DFT results

| formula | symmetry | system | theory | result | observed |
|---|---|---|---|---|---|
| Al6 B1 Ga1 N8 | P$\bar{4}$m2 | +2% biaxial strain in the (001) plane | M06-HF | calculated smallest valence-to-conduction band gap at the same k-point 9.683 eV | - |
| Cs2 Mg1 Si1 Te4 | I$\bar{4}$2m | - | evGW@r²SCAN | calculated smallest valence-to-conduction band gap at the same k-point 3.508 eV | - |
| Cl2 Cs1 | I4/mmm | - | RS-DDH+SOC | calculated smallest valence-to-conduction band gap at the same k-point 4.610 eV | - |
| Ge1 O2 | Pna2$_{1}$ | +1% uniaxial strain along [100] | hybrid DFT (HSE06) | calculated smallest valence-to-conduction band gap at the same k-point 5.778 eV; strain energy 0.237 meV per atom; σ$_{uniaxial}$ (tensile > 0) 0.476 GPa | unstrained Ge1 O2 (rutile, P42/mnm): optical gap 5.35 eV (direct-allowed transition) |
| tetragonal Cu$_{2}$S | - | - | r²SCAN50 | calculated smallest valence-to-conduction band gap at the same k-point 4.410 eV | Cu2S (monoclinic low chalcocite, P21/c): smallest direct gap 1.28 eV (nanostructure, film, UV-visible reflectance) |
| Al1 B2 N3 | P3m1 | +0.5% uniaxial strain along [11-20] | DFT (PBEsol) | calculated smallest valence-to-conduction band gap at the same k-point 4.026 eV | - |
| Cd7HgTe8 | P3m1 | - | DD-PBE0 | calculated smallest valence-to-conduction band gap at the same k-point 1.024 eV | - |
| Heusler TiFe$_{2}$Sn | - | - | SCAN | calculated smallest valence-to-conduction band gap at the same k-point 0.562 eV | - |
| Cs2 F4 O2 Os1 | C2/m | +2.4% uniaxial strain along [001], other dimensions held | hybrid DFT (HSE06) | calculated smallest valence-to-conduction band gap at the same k-point 3.172 eV | - |
| As2 Cd1 Sn1 | P$\bar{4}$m2 | +2.4% biaxial strain in the (001) plane | Hartree-Fock | calculated smallest valence-to-conduction band gap at the same k-point 4.845 eV | unstrained As2 Cd1 Sn1 (I-42d): band gap 0.26 eV |
| N2 Sc1 Y1 | Pmmn | - | rSCAN | calculated smallest valence-to-conduction band gap at the same k-point 0.456 eV | - |
| O4 Sn1 Zn2 | I$\bar{4}$2m | - | hybrid DFT (HSE06) | calculated smallest valence-to-conduction band gap at the same k-point 2.764 eV | - |
| Be1 Hg1 Te4 Zn2 | P$\bar{4}$m2 | - | hybrid DFT (HSE06) | calculated smallest valence-to-conduction band gap at the same k-point 1.699 eV | - |
| Cu1 S2 Y1 | Pnma | - | DFT (r2SCAN) | calculated smallest valence-to-conduction band gap at the same k-point 1.472 eV | - |
| In3Ga2AlAs6 | P-4m2 | - | HISS | calculated smallest valence-to-conduction band gap at the same k-point 1.288 eV | - |
| Cd1 S1 Se5 Zn5 | Cm | +1.2% shear strain between [001] and [010] | DD-r²SCANH | calculated smallest valence-to-conduction band gap at the same k-point 2.812 eV | - |
| BeS | P42/mnm | - | hybrid DFT (HSE06) | calculated smallest valence-to-conduction band gap at the same k-point 5.013 eV | - |
| Cl6 Sn1 Zn1 | R$\bar{3}$ | on the lattice of CdSnCl6 | DFT (PBEsol) | calculated smallest valence-to-conduction band gap at the same k-point 1.732 eV | - |
| As2 Cu1 Ga3 Se2 | P$\bar{4}$m2 | at 3 GPa | hybrid DFT (HSE06) | calculated smallest valence-to-conduction band gap at the same k-point 1.151 eV | - |
| GaB3N3P | R3m | - | GW (G0W0@HSE06) | calculated smallest valence-to-conduction band gap at the same k-point 2.816 eV | - |
| Bi1 Li1 Ru1 Ti1 | F$\bar{4}$3m | on the lattice of LiTiRuSb | SCAN | calculated smallest valence-to-conduction band gap at the same k-point 1.623 eV | - |
| β-GaS | P6$_{3}$/mmc | - | HSE06+D3 | calculated smallest valence-to-conduction band gap at the same k-point 2.813 eV | smallest direct gap 3.05 eV (hexagonal) |
| La1 O6 Ra2 Sb1 | R$\bar{3}$ | -0.75% uniaxial strain along [11-20] | OFR2 | calculated smallest valence-to-conduction band gap at the same k-point 4.091 eV | - |
| Pb2MgS3 | P-3m1 | on the lattice of Pb2CdS3 | hybrid DFT (HSE06) | calculated smallest valence-to-conduction band gap at the same k-point 1.397 eV | - |